Calculated properties

1. (010) YWN$_{3}$ surface (Pmc2$_{1}$), 5.9 Å thick: HSE06 EA 3.5 eV
2. (010) BaPbHgO$_{2}$Br$_{2}$ surface (Cm), 4.1 Å thick: HISS+SOC EA 2.4 eV
3. SiAs$_{2}$, neutral Vac$_{\mathrm{As}}$ center (site 3 of 4) in a sheet, 48-atom supercell: LDA EA 5.2 eV
4. GeS (P3m1), sheet, 3 layers: EV93 (remark: doubtful) EA 5.4 eV; vs measured: GeS (Pnma): electron affinity = 4.11 eV (photoemission ionisation energy minus band gap)
5. (11-20) InSbO$_{3}$ surface (R3m), 5.9 Å thick: PBEsol (remark: doubtful: the cells may differ in a second way, such as a distortion that only some of them made, so their differences needn't come from the stated change) EA 3.8 eV
6. (010) ordered Mg$_{0.2}$Hg$_{0.8}$Se$_{0.2}$Te$_{0.8}$ surface (Imm2), 9.1 Å thick: LDA EA 4.5 eV
7. (110) GdNbO$_{4}$ surface (C2/c), 4.8 Å thick: HSE06 EA 1.6 eV
8. (11-20) V$_{2}$SnO$_{6}$ surface (P-31m), 7.3 Å thick: r2SCAN EA 5.4 eV
9. NiBiO4 (I41md), (110) surface, 9.5 Å film: r2SCAN EA 6.6 eV
10. (100) Na$_{4}$InBr$_{5}$ surface (I4/m), 14.4 Å thick: r2SCAN EA 1.8 eV
11. (010) CaYAgS$_{3}$ surface (P2$_{1}$/m), 7.8 Å thick: LDA EA 3.8 eV
12. (010) SrBiO$_{2}$Br surface (P2$_{1}$/m), 4.2 Å thick: r2SCAN EA 2.7 eV
13. Cs2LaAgI6 (P-3m1), (10-10) surface, 14.5 Å film: PBEsol EA 2.6 eV
14. Na2Tl3Br5, (100) film, about 13 Å thick (on the ordered crystal's own axes), with Ag for the outermost Tl: LDA EA 4.3 eV
15. (10-10) Zn$_{6}$Se$_{5}$Te surface (P31m), 6.0 Å thick: r2SCAN EA 3.3 eV
16. Ca2NiWO6 (P21/c), (010) surface, 11.0 Å film: HLE16 EA 6.3 eV
17. SrCaSn, (110) film, around 11 angstroms thick, outermost calcium swapped out for magnesium: TASK EA 2.3 eV
18. CaZrNi2Sb2 (R3m), (11-20) surface, 8.7 Å film: HSE06 EA 3.3 eV
19. ordered W$_{0.5}$Mo$_{0.5}$S$_{0.5}$Te$_{1.5}$ (P2$_{1}$/m), sheet, 2 layers thick: rev-vdW-DF2 EA 3.8 eV
20. ordered Hg$_{0.5}$Zn$_{0.5}$S, (110) film, approximately 8 Å thick, indexed in the ordered unit cell, with Se on the outermost S sites: PBEsol EA 4.3 eV
21. (100) SrCo$_{2}$N$_{2}$ surface (I4/mcm), 6.0 Å thick: r2SCAN EA 2.9 eV
22. (11-20) ordered Cd$_{0.5}$Zn$_{0.5}$S$_{0.75}$Te$_{0.25}$ surface (R3m), 4.0 Å thick: HSE06 EA 3.1 eV
23. SrSnS3 (R-3), (11-20) surface, 13.6 Å film: HSEsol EA 4.3 eV
24. Ca5S4Se (C2/m), (100) surface, 11.6 Å film: HSE06 EA 2.6 eV
25. (001) NaHF$_{2}$ surface (Pnnm), 8.6 Å thick: SCAN+rVV10 EA 1.1 eV
26. PdN$_{2}$O$_{6}$, neutral Vac$_{\mathrm{O}}$ center (site 1 of 3) in a sheet, 36-atom supercell: HSE06 (remark: doubtful) EA 4.7 eV
27. monoclinic AlNbO4 (C2/m), (110) surface, 10.7 Å film: rVV10 EA 3.6 eV
28. LaCrS3 (Pnma), (010) surface, 7.5 Å film: HSEsol EA 4.9 eV
29. Ga3TeSeS, Al substituting for Ga (next to 1 Ga, 1 S and 2 Te) in a sheet, 8.33% Al: HSE06 (remark: doubtful) EA 3.5 eV
30. (001) Ca$_{2}$BN$_{2}$Cl surface (Pnma), 13.4 Å thick: PBEsol EA 2.7 eV
31. (11-20) Sr$_{2}$BiI surface (R-3m), 7.3 Å thick: HSE06 EA 2.9 eV
32. Pb2SeTe (R3m), (11-20) surface, 8.7 Å film: SOGGA EA 3.5 eV